Computed values

LuRhO3 perovskite was studied in r²SCAN, where its cell volume per atom equals 11.1 Å3/atom.
A (130) slab of zinc titanium nitride (space group Pm) was studied in r2SCAN+rVV10 (remark: may be polar), where its surface formation energy equals 1.98 J/m².
Within r²SCAN, Ca2PtSi3 (space group Fmmm) is found to have a modulus of rigidity (G) of 51 GPa and a tensile modulus of 126 GPa.
Gd2Zr2O7 (space group Amm2) was studied in r²SCAN, where its ρ_calc equals 6.93 g/cm³, its decomposition energy ΔE_d (compound minus competing phases) equals 22 meV per atom and its cohesive energy equals 7.32 eV per atom.
Within r2SCAN+U, Cs8Mo3O12(AsO4) (space group P-1) (remark: the magnetic order is undecided) is found to have a site magnetic moment (max.) of 0.44 Bohr magnetons, a saturation magnetization of 0.02 T and an energy change from FM to the most stable non-FM ordering of 0.0 meV per magnetic atom.
calcium manganese oxide (Ca2Mn2O5) (space group Pbam) was studied in r2SCAN+U, where its cell volume per atom equals 11.4 Å3/atom.
Within r²SCAN, intermetallic BaRu2Ga9 (space group P6/mmm) is found to have a cell volume per atom of 19.0 Å3/atom.
A (112) slab of strontium germanide (Sr5Ge3) (space group P4/ncc) was studied in r²SCAN, where its surface formation energy equals 0.62 J/m².
Within r²SCAN, a (10-13) slab of calcium vanadium oxide (Ca5V4O15) (space group P321) is found to have a surface formation energy of 0.46 J/m².
A (10-10) slab of intermetallic Sc3WRu4 (space group R-3m) was studied in r²SCAN, where its vacuum work function equals 3.62 eV.
Within r2SCAN+rVV10, CuAl5S8 thiospinel is found to have an E_f of -1.20 eV per atom.
intermetallic Ti2MnAl (space group Pmma) was studied in r²SCAN, where its magnetization M equals 0.00 μB per atom.
Within r2SCAN+rVV10, AgIn(CO3)2 (space group R-3) is found to have a theoretical minimum direct energy gap of 2.73 eV.
fluorite-type nickel disilicide was studied in GGA-PBEsol, where its cell volume per atom equals 13.0 Å3/atom. In the lab, it shows a volume of 13.17 Å³/atom (diffraction).
Within r²SCAN, a (102) slab of LiBaTeF (space group P4/nmm) is found to have a VBM depth below vacuum of 4.16 eV.
Within HSE06, cesium magnesium iodide (Cs3MgI5) (space group I4/mcm) is found to have a theoretical minimum direct energy gap of 4.65 eV.
Within r²SCAN, molybdenum boride (Mo3B2) (space group P4/mbm) (slab: large) (remark: +1.52 eV on another face) is found to have a ΔE_C* (r2SCAN) of 1.90 eV.
Within r²SCAN, cobalt hafnium silicide (Co2HfSi) (space group P63/mmc) is found to have an E_f of -0.50 eV per atom.
Within r²SCAN, a (010) slab of manganese osmium silicide (Mn2Os3Si) (space group Immm) is found to have a surface formation energy of 2.66 J/m².
Ag3Ga2(AsO4)3 (space group Ia-3d) was studied in r²SCAN, where its compression modulus equals 130 GPa.
Within r2SCAN+U, MoO3 (space group Pnma) is found to have a magnetization M of 0.00 μB per atom.
Within r2SCAN+rVV10, ZnSe (space group Pbam) is found to have an E_f of -0.81 eV per atom. Experimentally, ZnSe (α, F-43m) has a formation enthalpy of -170.5 kJ/mol (298.15 K, third-law evaluation, transpiration vapour pressure).
hafnium titanium oxide (HfTi2O6) (space group C2/m) was studied in r2SCAN+rVV10, where its mean surface energy of the equilibrium morphology equals 0.94 J/m², its percentage of total facet area from the dominant form in the equilibrium morphology equals 39 %, its equilibrium morphology flatness equals 1.12, its elongation of the Wulff polyhedron equals 1.22, its sphericity of the equilibrium crystal shape equals 0.86 and its formation energy E_f of 5 nm NPs equals -3.354 eV per atom.
A (041) slab of Zn2AlSiPSe4 (space group C222) was studied in r²SCAN, where its surface formation energy equals 0.63 J/m².
Cs3GeO2F3 (space group I4cm) was studied in HSE06, where its cell volume per atom equals 23.4 Å3/atom.
Ba5HgTa24O66 (space group P321) was studied in HSE06, where its theoretical VBM–CBM gap equals 4.41 eV.
potassium tungsten nitride (KW19N30) (space group Amm2) was studied in r²SCAN, where its cell volume per atom equals 11.8 Å3/atom.
intermetallic Dy3NiPd (space group C2/m) was studied in r²SCAN, where its cell volume per atom equals 23.1 Å3/atom.
Within r²SCAN, a (0001) slab of Ni12Ge4BTe7 (space group R3m) (non-spin-polarized) is found to have a surface formation energy of 0.06 J/m².
KHf2ZrC2O2 (space group R-3m) was studied in r²SCAN, where its modulus of rigidity (G) equals 110 GPa and its tensile modulus equals 268 GPa.
Within r²SCAN, intermetallic BaNi9Al10 (space group P3m1) is found to have an E_f of -0.59 eV per atom.
wurtzite manganese selenide was studied in r2SCAN+rVV10, where its modulus of rigidity (G) equals 13 GPa and its tensile modulus equals 37 GPa.